Calculated properties

Formula, Symmetry, Theory, Remark, Result, observed
CsIF6 (cesium hexafluoroiodate(V)), R-3, r2SCAN+D3(BJ)-ATM, -, E_f -2.11 eV/atom, -
PoTe3Cl4, Cm, HSE06+D3(BJ), -, average volume per atom 28.0 A^3/atom, -
Br2 Cl2 Cu2 Hg1, C2, HSE, -, lowest q = 0 optical phonon frequency ν_opt (minus sign if imaginary) 33.94 1/cm, -
K2TlPO4, Imm2, MACE-MPA-0 (machine-learned potential), -, lowest q = 0 optical phonon frequency ν_opt (minus sign if imaginary) 37.55 1/cm, -
BaMgAl3, I-4m2, HSE, -, DOS near E_F (about ±0.2 eV) 0.285 states/eV per atom; G_Hill 37.74 GPa; Young's modulus E in the Hill approximation 89.55 GPa; elastic stiffness constant C11 83.45 GPa; elastic stiffness constant C12 27.52 GPa; elastic stiffness constant C13 28.80 GPa, -
NS (sulfur mononitride), P21/c, PBEsol+D4, doubtful: a label or description may not fit the structure that was computed, lowest q = 0 optical phonon frequency ν_opt (minus sign if imaginary) 85.12 1/cm, -
PdGe (palladium monogermanide), P213, GGA-PBEsol, -, average volume per atom 15.4 A^3/atom, PdGe (Pnma): volume = 15.75 Å³/atom (diffraction)
Co1 Cu1 Sr2, R3m, GGA-PBEsol, -, theoretical density 4.382 g/cm³; mean NN distance 2.718 Å; unit-cell parameter a 4.089 Å; c-axis length 23.38 Å; average Co-site bond length (3 nearest neighbors) 2.361 Å, -